First-principles data

| crystal | symmetry | case | method | remark | result | measured |
|---|---|---|---|---|---|---|
| Al3GaTeSeS2 | Pm | - | AM05 | - | ΔHf -0.5 eV atom⁻¹ | - |
| BaMgAuAg | R3m | (11-20) surface, 4.7 Å film | DFT (r2SCAN) | - | surface energy γ 0.7 J/m2 | - |
| RuIr2NiAl4 | No. 99 | - | MACE-MPA-0 (machine-learned potential) | - | bulk modulus K 219 GPa | - |
| MgCo2P2 | No. 69 | - | LDA (VWN) | - | density of electronic states g(E) within roughly 0.4 eV on either side of the Fermi level 0.555 states/eV per atom | - |
| NbMo7 | No. 166 | - | r2SCAN+SOC | - | density of electronic states g(E) within roughly 0.4 eV on either side of the Fermi level 0.509 states/eV per atom | - |
| In2GaAl2As5 | C2 | (100) surface, 4.6 Å film | hybrid DFT (HSE06) | - | ionisation energy 5.0 eV | - |
| (001)-oriented rock-salt SnSe surface | No. 225 | 14.9 Å thick film | MS1 | - | ionisation energy 3.9 eV | SnSe (orthorhombic (GeS-type, Pnma)): ionisation energy = 4.92 eV ((100) face, XPS secondary cut-off) |
| HfZrSn2Se8 | No. 164 | I at the Se position (site 2 of 4), substitution level 1/24 | rev-vdW-DF2 | - | calculated gap between the highest occupied and lowest unoccupied levels 0.000 eV | - |
| Sc8Ge3BiTe4 | R-3m | Si substituting for Ge, 1 in 6 | DFT (LDA) | doubtful: it includes the strain energy of another functional's geometry | energy of substitution 0.4 eV | - |
| BeNa2SiSe4 | No. 82 | - | hybrid DFT (HSE06) | - | calculated band gap Eg 3.8 eV | - |
| CuAl2Se3I | No. 8 | - | hybrid DFT (HSE06) | - | calculated minimum direct energy gap 2.416 eV | - |
| NaLuRuH6 | No. 216 | Hf at the Lu position, substitution level 1/4 | r2SCAN0 | doubtful | net magnetic moment of the simulation cell (spin only) 0.250 Bohr magnetons; maximum spin magnetic moment on a single atom 0.037 Bohr magnetons | - |
| (001)-oriented TaPt2 surface | No. 62 | 8.5 Å thick film | r2SCAN+D3(BJ) | - | work function 4.2 eV | - |
| YPt2Pd3 | No. 166 | - | PET-OMAD-S (machine-learned potential) | without LO-TO splitting | highest-frequency Γ mode without LO–TO splitting 217 cm^-1 | - |
| Ba2C2Cl | No. 15 | - | TM | - | ΔHf -0.9 eV atom⁻¹ | - |
| As2O3 | C2 | sheet, 3 layers | HSE12s | - | calculated minimum direct energy gap 5.364 eV | bulk As2O3 (monoclinic, P21/c): band gap = 4.0 eV |